First-principles data

Pt3Mg–a-HfO2 interface / r2SCAN with HSE06 band edges (remark: a learned potential made the glass; doubtful) / φ_Bp 3.33 eV
AlInAs2(100) (P-4m2) [zincblende (110)] covered by FeB(110) (Pnma) / r2SCAN+rVV10 with HSE06 band edges (remark: this method failed a lab check: a barrier's change between two metals on one substrate) / φ_Bn 0.735 eV / φ_Bp 0.663 eV
HfZrO4(001) (P-1) [baddeleyite (001)] covered by SiO2(001) (P4_12_12), coincidence cell 2 / r2SCAN+rVV10 / ideal work of separation 3.17 J/m^2 / minimum distance across the interface d_min 1.64 Å / interface dipole 1.27 eV
α-thorium / r²SCAN / volume 32.0 Å³ per atom [measured: volume 32.86 Å³/atom (diffraction)]
Y2O3(110) (Ia-3)/RbIO3(11-20) (R3m) heterostructure / r2SCAN+rVV10 with HSE06 band edges / VBO (Y2O3 − RbIO3) -0.293 eV / CBO (Y2O3 − RbIO3) 1.80 eV
La2O2Se(0001) (P-3m1) covered by Pd(111) (Fm-3m) / r2SCAN+rVV10 with HSE06 band edges (remark: this method failed a lab check: a barrier's change between two metals on one substrate) / φ_Bn 2.08 eV / φ_Bp 1.18 eV
KNbO3(010) (Amm2) covered by Pt(110) (Fm-3m) / r2SCAN+rVV10 (remark: this method failed a lab check: work of separation) / ideal work of separation 1.28 J/m^2
F-43m InSb(110) on F-43m SiGe(110) / r2SCAN+rVV10 with HSE06 band edges / VBO (InSb − SiGe) -0.0588 eV / CBO (InSb − SiGe) -0.978 eV
Al2Ge2O7(100) (C2/c) covered by NbGa3(101) (I4/mmm) / r2SCAN+rVV10 with HSE06 band edges (remark: this method failed a lab check: a barrier's change between two metals on one substrate) / φ_Bn 1.36 eV / φ_Bp 4.30 eV
Ru(10-10) (P6_3/mmc) covered by Pd3S(001) (Cmcm) / r2SCAN+rVV10 / ideal work of separation 3.52 J/m^2 / minimum distance across the interface d_min 2.26 Å / work function of Pd3S minus that of Ru 0.202 eV
2D heterostructure ScOBr/GeS / r2SCAN+rVV10 with HSE06 band edges / CBO (ScOBr − GeS) -0.223 eV
monolayer GaS on As(0001) / r2SCAN+rVV10 with HSE06 band edges (remark: this method failed a lab check: a barrier's change between two contacts, against spectra) / φ_Bn 0.709 eV / φ_Bp 2.57 eV